Q: What does DFT (r2SCAN) give for layered hexagonal (held flat) AlN with Mg on 8.33% of the cation sites and Hf on 8.33% of the cation sites (clamped to the wurtzite phase's (0001) plane at -2% biaxial strain, one quasi-random Al40Mg4Hf4N48 cell) (remark: not checked against measurements)?
A: The cell length a is 3.111 angstrom and the unit-cell edge c is 4.624 angstrom.

Q: What does RPBE give for B4 Nb3 (Immm)?
A: The cell length a is 3.1631 angstrom, the b is 3.3248 angstrom and the unit-cell edge length c is 14.1851 angstrom.
In experiments on B4 Nb3 (Immm), a = 3.137, b = 3.305, c = 14.82 Å (diffraction, on the paper's own axes).